DFT results

With DFT (PBEsol), we obtain for Na2Li2SnO4 (space group C2/m) (+1.5% uniaxial strain along [100]) a computed lowest direct bandgap of 2.163 eV.

Calculations on In7PAs6 (space group R3m) with r2SCAN meta-GGA yield a mean atomic volume of 28.1 Å³/atom.

With HSE06 hybrid DFT, we obtain for HfMg5 (space group P2/m) a D(E) averaged from about 0.4 eV below to about 0.4 eV above EF of 0.492 states/eV per atom.

With r²SCAN0+SOC, we obtain for gamma-tungstia (+3% uniaxial strain along [010]) a mean atomic volume of 13.5 Å³/atom. In experiments on unstrained WO3 (P21/c), the volume is 13.24 Å³/atom (diffraction).